Simulation summary

Na₆S₂Se (space group I4/mmm, #139); r²SCAN; mean lattice thermal conductivity at 300 K: 3.550 W/(m K); lattice thermal conductivity across the c axis at 300 K: 3.853 W/(m K); lattice thermal conductivity along the c axis at 300 K: 2.943 W/(m K); mean lattice thermal conductivity at 300 K with a single isotope of each element: 3.571 W/(m K)
cassiterite (SnO₂); PET-OMat-S+D3(BJ) (machine-learned potential); mean lattice thermal conductivity at 300 K: 38.01 W/(m K); lattice thermal conductivity across the c axis at 300 K: 31.33 W/(m K); lattice thermal conductivity along the c axis at 300 K: 51.37 W/(m K); mean lattice thermal conductivity at 300 K with a single isotope of each element: 40.15 W/(m K); vs expt.: thermal conductivity = 30.3 W/(m K) (ceramic, 311 K, 98% SnO2, bulk density 6.62 g/cm3), thermal conductivity = 55 W/(m K) (rutile, in the basal plane), thermal conductivity = 98 W/(m K) (along c, 300 K)
coloradoite (HgTe); r²SCAN; mean lattice thermal conductivity at 300 K: 1.275 W/(m K); mean lattice thermal conductivity at 300 K with a single isotope of each element: 1.277 W/(m K); vs expt.: thermal conductivity = 2 W/(m K) (sphalerite, 300 K)
Si₃Ge₄ (space group R3̄m, #166); PET-OMAD-S (machine-learned potential); mean lattice thermal conductivity at 300 K: 39.45 W/(m K); lattice thermal conductivity across the c axis at 300 K: 44.58 W/(m K); lattice thermal conductivity along the c axis at 300 K: 29.20 W/(m K); mean lattice thermal conductivity at 300 K with a single isotope of each element: 44.92 W/(m K)
LiO (lithium oxide) (space group C2/m, #12), under uniaxial strain of -2.4% in the [010] direction; PET-OMat-S+D3(BJ) (machine-learned potential); mean lattice thermal conductivity at 300 K: 14.72 W/(m K); mean lattice thermal conductivity at 300 K with a single isotope of each element: 14.86 W/(m K)
2H-ScCuO2 (space group P63/mmc), +3.38% shear strain between [0001] and [11-20]; GGA-PBEsol (remark: doubtful: differences from other cells or methods may come from unequal k-meshes, smearings or other settings); mean lattice thermal conductivity at 300 K: 17.55 W/(m K); lattice thermal conductivity across the c axis at 300 K: 15.46 W/(m K); lattice thermal conductivity along the c axis at 300 K: 21.73 W/(m K); mean lattice thermal conductivity at 300 K with a single isotope of each element: 17.89 W/(m K)
MgCd₂S₃ (magnesium cadmium sulfide) (space group I4̄m2, #119), under uniaxial strain of +1% in the [001] direction; PET-OMAD-S (machine-learned potential); mean lattice thermal conductivity at 300 K: 9.044 W/(m K); lattice thermal conductivity across the c axis at 300 K: 9.685 W/(m K); mean lattice thermal conductivity at 300 K with a single isotope of each element: 9.292 W/(m K)
chalcopyrite ZnSnP₂, (001) plane strained biaxially by +2%; PET-OMat-S+D3(BJ) (machine-learned potential); mean lattice thermal conductivity at 300 K: 34.81 W/(m K); lattice thermal conductivity across the c axis at 300 K: 34.83 W/(m K); lattice thermal conductivity along the c axis at 300 K: 34.76 W/(m K); mean lattice thermal conductivity at 300 K with a single isotope of each element: 39.59 W/(m K); vs expt.: unstrained ZnSnP2 (I-42d): thermal conductivity = 4.2 W/(m K) (polycrystal, 300 K, flash thermal diffusivity)
ordered Mg₀.₅Zn₀.₅O (space group P4/nmm, #129), pressurized to 1.5 GPa; PET-OMAD-S (machine-learned potential); mean lattice thermal conductivity at 300 K: 11.08 W/(m K); lattice thermal conductivity across the c axis at 300 K: 11.48 W/(m K); lattice thermal conductivity along the c axis at 300 K: 10.28 W/(m K); mean lattice thermal conductivity at 300 K with a single isotope of each element: 11.30 W/(m K)
half-Heusler YNiSb; r²SCAN; mean lattice thermal conductivity at 300 K: 9.084 W/(m K); mean lattice thermal conductivity at 300 K with a single isotope of each element: 9.322 W/(m K); vs expt.: thermal conductivity = 2.3 W/(m K) (300 K, lattice part)
ordered CaS₀.₅Te₀.₅ (space group R3m, #160); PET-OMat-S (machine-learned potential); mean lattice thermal conductivity at 300 K: 2.967 W/(m K); lattice thermal conductivity across the c axis at 300 K: 3.134 W/(m K); lattice thermal conductivity along the c axis at 300 K: 2.633 W/(m K); mean lattice thermal conductivity at 300 K with a single isotope of each element: 3.023 W/(m K)
Ge; r²SCAN; mean lattice thermal conductivity at 300 K: 61.52 W/(m K); mean lattice thermal conductivity at 300 K with a single isotope of each element: 69.78 W/(m K); vs expt.: thermal conductivity = 0.6 W/(cm K) (diamond, 300 K)
21R-SiC (space group R3m); PET-OMAD-S (machine-learned potential); mean lattice thermal conductivity at 300 K: 380.3 W/(m K); lattice thermal conductivity across the c axis at 300 K: 415.9 W/(m K); lattice thermal conductivity along the c axis at 300 K: 309.3 W/(m K); mean lattice thermal conductivity at 300 K with a single isotope of each element: 427.4 W/(m K); vs expt.: SiC (6H, P63mc): thermal conductivity = 4.9 W/(cm K) (single crystal, in the basal plane, 300 K, n-type, N impurity 1e17 per cm3, longitudinal heat flow), thermal conductivity = 273 W/(m K) (single crystal, along c, 300 K, semi-insulating); SiC (hexagonal (listed as wurtzite), P63mc): thermal conductivity = 4.9 W/(cm K)
InGa2AlAs4 (space group I-4); PET-OMat-S (machine-learned potential); mean lattice thermal conductivity at 300 K: 16.42 W/(m K); lattice thermal conductivity across the c axis at 300 K: 17.28 W/(m K); lattice thermal conductivity along the c axis at 300 K: 14.70 W/(m K); mean lattice thermal conductivity at 300 K with a single isotope of each element: 16.51 W/(m K)
InSb (indium antimonide); PET-OMat-S (machine-learned potential); mean lattice thermal conductivity at 300 K: 10.77 W/(m K); mean lattice thermal conductivity at 300 K with a single isotope of each element: 10.82 W/(m K); vs expt.: thermal conductivity = 18 W/(m K) (zincblende, 298 K)
TiGeO4 (space group Cmmm); r²SCAN (remark: doubtful: two programs disagree under PBEsol); mean lattice thermal conductivity at 300 K: 22.69 W/(m K); mean lattice thermal conductivity at 300 K with a single isotope of each element: 23.11 W/(m K)